DFT results

Y3BiO4Br4 (space group P4mm) was studied in r2SCAN meta-GGA, where its magnetization M equals 0.0 μB per atom. RuBr3 (space group Pmmn) was studied in r2SCAN+rVV10, where its volume equals 26 Å³ per atom. Experimentally, RuBr3 (Pmmn) has a volume of 26.69 Å³/atom (298 K, diffraction). ZnMoTeO6 (space group P21212) was studied in HSE06 hybrid DFT, where its theoretical band-gap energy equals 4.2 eV. Within rev-vdW-DF2, TlPb2SbTe4 (space group R3m) is found to have a magnetization M of 0.0 μB per atom. Within HSE06 hybrid DFT, BiBO3 (space group C2) is found to have a theoretical band-gap energy of 4.5 eV. Within r2SCAN+U, Mn2Nb2O9 (space group C2/m) is found to have a maximum local moment m_max of 2.57 μB, a saturation magnetisation μ_0M_s of 0.00 T and a ferromagnetic stabilization energy relative to the lowest competing magnetic order of -1 meV per magnetic atom. Within r2SCAN meta-GGA, MnVF6 (space group R-3) is found to have a volume of 13 Å³ per atom. Within r2SCAN meta-GGA, GdCo2 (space group Fd-3m) is found to have a volume of 16 Å³ per atom.